According to r2SCAN+D3(BJ), ScIn2AlGa2N6 (Cm) has a computed largest gap near E<sub>F</sub> of 1.720 eV and a computed energy gap between occupied and unoccupied states of 1.720 eV.
At the MACE-MPA-0 (machine-learned potential) level, Th<sub>2</sub>Al(101) (I4/mcm, no. 140) (4.5 Å thick) shows a surface formation energy of 1.15 J/m2.
According to DFT (PBEsol), a neutral N interstitial in β-Ge3N4 (P63/m) (28-atom cell, Ge-rich) has a formation energy of 4.49 eV.
According to DFT (PBEsol), the (110) surface of Cs2SiF6 (Fm-3m) (12.5 Å film) has an ionization potential (IP) of 7.79 eV.
According to MS2, the point defect Au<sub>Pd</sub> in delta-Pd<sub>2</sub>Al<sub>3</sub> (P-3m1, no. 164) (site fraction 1/12) (remark: doubtful: it includes the strain energy of another functional's geometry) has a substitution energy E<sub>sub</sub> of 0.75 eV.
At the DFT (PBE) level, NaGdO<sub>2</sub>(001) (I4<sub>1</sub>/amd, no. 141) (8.0 Å thick) shows a computed energy band gap of 2.44 eV.
According to DFT (PBEsol), tin monosulfide(010) (Pnma, no. 62) (8.1 Å thick) has a surface formation energy of 0.42 J/m2.
At the r2SCAN meta-GGA level, MnP-type chromium arsenide(010) (5.4 Å thick) shows a net magnetic moment μ of 1.51 μB per atom.
According to DFT (PBE), a 2D form of cobalt(II) iodide (remark: doubtful) has a b-axis length of 6.991 Å.
According to HSE06 hybrid DFT, sodium lutetium sulfide(11-20) (R-3m, no. 166) (5.7 Å thick) has a computed E<sub>g</sub> (direct) of 2.836 eV.
At the DFT (PBEsol) level, MgCdSe<sub>2</sub>(110) (I-42d, no. 122) (17.0 Å thick) shows a computed E<sub>g</sub> (direct) of 1.774 eV.
According to DFT (PBE), hexagonal cadmium sulfide has a volume per atom of 26.1 A^3/atom. Experiment gives CdS (P63mc) a volume of 25.12 Å³/atom (diffraction).
According to rSCAN, Pt<sub>2</sub>Al<sub>3</sub>(10-10) (P-3m1, no. 164) (14.6 Å thick) has a density of electronic states g(E) within roughly 0.2 eV on either side of the Fermi level of 0.224 states/eV per atom.
According to optB88-vdW, Pb<sub>2</sub>SnGeCl<sub>8</sub> (P2/m, no. 10) has a volume per atom of 27.6 A^3/atom.
According to HSE06 hybrid DFT, the point defect N<sub>P</sub> (next to 2 Al and 2 Ga) in InGa<sub>2</sub>AlP<sub>4</sub> (P-4m2, no. 115) (site fraction 1/16) has a computed largest gap near E<sub>F</sub> of 1.565 eV and a computed energy gap between occupied and unoccupied states of 1.565 eV.
According to PBE+D3(BJ), MgCu<sub>2</sub>SnSe<sub>4</sub>(100) (C2/m, no. 12) (19.0 Å thick) has a computed energy band gap of 0.00 eV.
At the DFT (PBE) level, the (100) surface of TiMo (Cmmm) (11.1 Å film) shows an E<sub>vac</sub> − E<sub>F</sub> of 3.67 eV.
According to PBE+D3(BJ), a 2D form of NbSnS<sub>2</sub>Se<sub>2</sub> (Cm, no. 8) (number of layers: 1) has a density of electronic states g(E) within roughly 0.2 eV on either side of the Fermi level of 0.436 states/eV per atom.
At the DFT (PBEsol) level, LaRhSi<sub>3</sub>(100) (I4mm, no. 107) (4.2 Å thick) shows a surface formation energy of 1.43 J/m2.
According to DFT (PBE), the point defect Va<sub>Se</sub> (q = 0) in Cd<sub>4</sub>Se<sub>3</sub>S (Pm-3m, no. 221) (32-atom supercell) (remark: doubtful: the average over energy may be far from the value at the Fermi level itself, and can even change the other way) has a density of electronic states g(E) within roughly 0.4 eV on either side of the Fermi level of 0.126 states/eV per atom.
According to GFN1-xTB (tight binding), CSi<sub>4</sub> (P1, no. 1) has a density of electronic states g(E) within roughly 0.4 eV on either side of the Fermi level of 0.063 states/eV per atom.
At the DFT (PBEsol) level, a 2D form of Hf<sub>3</sub>ZrS<sub>4</sub>Se<sub>4</sub> (P3m1, no. 156) (2 layers thick) shows an E<sub>vac</sub> − E<sub>CBM</sub> of 5.17 eV.
According to rev-vdW-DF2, the point defect Cd<sub>Sb</sub> in Au<sub>5</sub>Sb (R32, no. 155) (site fraction 1/4) has a density of electronic states g(E) within roughly 0.4 eV on either side of the Fermi level of 0.296 states/eV per atom.
At the rev-vdW-DF2 level, a sheet of alpha-SnO (P4/nmm) (2 layers) shows an E<sub>vac</sub> − E<sub>CBM</sub> of 3.55 eV. Experiment gives SnO (P4/nmm) an electron affinity of 3.8 eV (printed film about 4 nm thick, UPS).
At the DFT (PBE) level, cinnabar mercury telluride(10-10) (9.6 Å thick) shows an ionization potential (IP) of 4.77 eV. As measured, HgTe (F-43m) has an ionisation energy of 5.5 eV (photoelectric threshold).
At the PBE+D3(BJ) level, the point defect Ti<sub>Bi</sub> in BiSbTe<sub>3</sub> (R3m, no. 160) (site fraction 1/7) shows a total spin moment per cell of 0.944 μB and a largest single-site spin moment (m<sub>max</sub>) of 0.730 μB.
According to PBE0, SrBiO<sub>2</sub>Cl(100) (Cmcm, no. 63) (11.4 Å thick) has an ionization potential (IP) of 7.21 eV.
At the r2SCAN meta-GGA level, rutile-type ruthenium dioxide shows an a-axis length of 4.483 Å, a lattice constant c of 3.113 Å, a density of 7.064 g/cc, an average nearest-neighbor distance ⟨d<sub>NN</sub>⟩ of 1.936 Å and a separation of the closest pair of atoms of 1.936 Å. As measured, RuO2 (P42/mnm) has a = 4.52, c = 3.12 Å (C4 (rutile) type) and a density of 7 g/cm³.
According to RPBE, YMnAs2 (P4/nmm) has a net magnetic moment μ of 0.49 μB per atom.
At the DFT (PBE) level, HfMoC (P3m1, no. 156) shows a wavenumber of the lowest-lying optical phonon at the Brillouin zone centre (negative if imaginary) of 123.4 cm^-1.
According to r2SCAN+rVV10, the (010) surface of HfTiGe2 (Amm2) (3.8 Å film) (remark: doubtful: it includes the strain energy of another functional's geometry) has a surface formation energy of 1.92 J/m2.
According to DFT (PBE), AlSi<sub>5</sub>Ge<sub>6</sub> (Cm, no. 8) (two solute atoms far from each other) has a defect–defect interaction energy (negative if attractive) of 0.150 eV.